DFT results

Ba2UZnO6 (Fm-3m, #225) / HSE06 / computed width of the largest electronic gap close to E_F 3.733 eV / computed E_gap (HOMO-LUMO) 3.733 eV
Au2Cu8Si, (100)-oriented slab, ~13 Å thick, indexed on the ordered crystal's axes, outermost Au replaced by Pt / HSE06 (remark: doubtful) / electronic density of states near the Fermi level (within about 0.2 eV) 0.186 states/eV per atom
B2 PdAl (Pm-3m), Ga substituting for Pd, 12.5% Ga / r2SCAN / a-axis length 3.063 Å / average distance from the dopant site to its 8 nearest neighbors 2.686 Å / volumetric strain based on volume per atom 1.133 %
AlPS4 (C2/m, #12) / r²SCAN+D3(BJ) / cell volume per atom 20.2 Å^3/atom; vs expt.: AlPS4 (P222): volume = 23.99 Å³/atom (diffraction)